Within PET-OMat-S (machine-learned potential), B2NP in Pmc21 is found to have a compression modulus of 223 GPa. NbRuCo2 in P4/mmm was studied in PET-OMat-S (machine-learned potential), where its elastic constant C$_{44}$ equals 150.8 GPa, its ν$_{VRH}$ equals 0.282, its speed of sound (longitudinal, polycrystalline) equals 6.162 km/s, its shear sound speed (polycrystalline) equals 3.396 km/s and its θ$_{D}$ from the mean sound velocity equals 478.6 K. Within GGA-PBEsol, K$_{4}$PbSe$_{2}$SnTe$_{2}$ in Pm is found to have a hole eff. mass (directional harmonic avg.) of 0.506 m_0, a Voigt–Reuss–Hill shear modulus of 6.38 GPa, a Hill Young's modulus E$_{H}$ of 16.67 GPa, a frequency of the highest optical mode at Γ in the computed cell of 214.0 cm⁻¹, a mixing enthalpy with respect to P21/m K$_{2}$PbSeTe and P21/m K$_{2}$SnSeTe of 0.174 meV per atom and a ν$_{VRH}$ of 0.306. Within r²SCAN, Ge$_{3}$Pb$_{2}$Sn$_{3}$ in R3m is found to have a ΔH$_{f}$ of 0.1 eV atom⁻¹. PtGaGe in F-43m was studied in r²SCAN, where its density of states within about 0.2 eV of the Fermi energy equals 0.317 states/eV per atom, its Fermi velocity averaged over the Fermi surface equals 9.634 10⁵ m/s, its ħω_p (directional average) equals 6.959 eV and its ρ$_{0λ}$ averaged over transport directions equals 10.79 10⁻¹⁶ Ω m². Within GGA-PBEsol, CHf$_{3}$Si in Cmcm is found to have a ΔH$_{f}$ of -0.9 eV atom⁻¹. Within GGA-PBEsol, Al$_{2}$Mn$_{7}$ in P$\bar{3}$m1 (remark: doubtful) is found to have a shear sound speed (polycrystalline) of 3.856 km/s and a θ$_{D}$ from the mean sound velocity of 570.9 K. TiZn$_{4}$Zr in Pmmm was studied in SOGGA, where its density of states within about 0.2 eV of the Fermi energy equals 0.863 states/eV per atom. Within r²SCAN, Mn$_{4}$NiPt$_{3}$ in P4/mmm (on the lattice of Mn4Co3Ni) is found to have a mean nearest-neighbour distance of 2.462 Å and a mean Pt-site bond distance (CN = 8) of 2.513 Å. Bi$_{2}$O$_{6}$Te in Ccce was studied in r2SCAN+D4 (remark: without LO-TO splitting), where its highest Γ-point phonon frequency equals 774 cm⁻¹. PbSe in P2$_{1}$/m (at 1.5 GPa) was studied in GGA-PBEsol, where its cell volume per atom equals 30 A^3/atom. Experimentally, PbSe (Fm-3m) at ambient pressure has a volume of 28.45 Å³/atom (120 K, diffraction). Within BEEF-vdW, AgBa$_{2}$Cu in R3m is found to have a cell volume per atom of 40 A^3/atom. Within HSE, As$_{2}$La$_{3}$S in P$\bar{3}$m1 is found to have an elastic constant C$_{33}$ of 112.0 GPa, an elastic constant C$_{44}$ of 59.61 GPa, a ν$_{VRH}$ of 0.247, a speed of sound (longitudinal, polycrystalline) of 4.759 km/s, a shear sound speed (polycrystalline) of 2.758 km/s and a θ$_{D}$ from the mean sound velocity of 299.9 K. AgIn$_{2}$ in Fm$\bar{3}$m was studied in HSE, where its computed band gap E$_{g}$ equals 0.0 eV. As measured, AgIn2 (C16, I4/mcm) has a band gap of 0 eV (a metal, no gap). Within r²SCAN, BeSe$_{2}$Te$_{2}$Zn$_{3}$ in Pmm2 (at 4.5 GPa) is found to have a unit-cell parameter a of 3.989 Å, a lattice constant b of 4.003 Å, a length of lattice vector c of 11.30 Å, a mass per unit volume of 5.689 g/cc, a mean nearest-neighbour distance of 2.415 Å and a min. Te–1NN distance of 2.407 Å. NiO$_{8}$Re$_{2}$ in P$\bar{3}$m1 was studied in HSE, where its computed band gap E$_{g}$ equals 4.9 eV. Within GGA-PBEsol, Au$_{5}$Er in F$\bar{4}$3m is found to have a mass per unit volume of 16.75 g/cc, a mean nearest-neighbour distance of 2.875 Å, a unit-cell parameter a of 7.702 Å and a mean Er-site bond distance (CN = 16) of 3.229 Å. Within MACE-MPA-0 (machine-learned potential), Au$_{3}$PdSc$_{2}$ in P4mm is found to have a compression modulus of 119 GPa. Mo$_{2}$NbV in Fm$\bar{3}$m was studied in OFR2, where its cell volume per atom equals 15 A^3/atom. CGa$_{3}$GeN$_{3}$ in Pm was studied in GGA-PBEsol, where its cell volume per atom equals 12 A^3/atom. AlMgSr$_{2}$ in P4mm was studied in HISS (remark: without LO-TO splitting), where its highest Γ-point phonon frequency equals 208 cm⁻¹. Within OFR2, CdPbBi2 in I-42d is found to have a cell volume per atom of 39 A^3/atom. Within r²SCAN, Cd$_{3}$MgSe$_{4}$ in R3m (on the lattice of MgCd3S4) is found to have a mean nearest-neighbour distance of 2.511 Å and a mean Se-site bond distance (CN = 4) of 2.523 Å. Within PET-OMat-S (machine-learned potential), Al$_{2}$C in P$\bar{3}$m1 is found to have a ΔH$_{f}$ of 0.2 eV atom⁻¹. CdPb$_{2}$S$_{4}$Sn in R$\bar{3}$m was studied in r²SCAN, where its cell volume per atom equals 24 A^3/atom. GaPdV$_{2}$ in P4/mmm was studied in WC, where its density of states within about 0.2 eV of the Fermi energy equals 0.941 states/eV per atom and its Fermi velocity averaged over the Fermi surface equals 3.289 10⁵ m/s. AgCuLuZn$_{3}$ in Amm2 was studied in HSE, where its cell volume per atom equals 17 A^3/atom. AgB$_{2}$LiTe$_{4}$ in I$\bar{4}$ was studied in HSE, where its computed E$_{g}$^dir equals 2.074 eV. AsCa$_{2}$Na$_{2}$P in P4mm was studied in vdW-DF3-opt1 (remark: doubtful), where its hole eff. mass (directional harmonic avg.) equals 3.144 m_0. AgScY$_{2}$ in P4/mmm was studied in HSE, where its density of states within about 0.2 eV of the Fermi energy equals 1.146 states/eV per atom and its Fermi velocity averaged over the Fermi surface equals 2.171 10⁵ m/s. Within GGA-PBEsol, BaC$_{2}$IrRh in I$\bar{4}$m2 (on the lattice of BaIrRhB2) (remark: doubtful) is found to have a ρλ along the c-axis of 25.99 10⁻¹⁶ Ω m². In$_{3}$S$_{2}$ in C2/m was studied in N12, where its density of states within about 0.4 eV of the Fermi energy equals 0.196 states/eV per atom.